First-principles data

## orthorhombic CaHfO₃ (space group No. 62)
G0W0 with the Bethe-Salpeter equation (from r2SCAN) results
calculated optical gap by G0W0 and the Bethe-Salpeter equation: 6.35 eV
energy of the lowest direct exciton by G0W0 and the Bethe-Salpeter equation: 6.35 eV
calculated binding energy of the exciton that the optical gap counts: 0.53 eV

## rhombohedral Li₂ZrTeO₆ (space group No. 146)
G0W0 with the Bethe-Salpeter equation (from r2SCAN) results
remark: estimated for the indirect exciton, with the direct one at 5.15 eV
calculated optical gap by G0W0 and the Bethe-Salpeter equation: 4.82 eV
lab value: band gap = 4.06 eV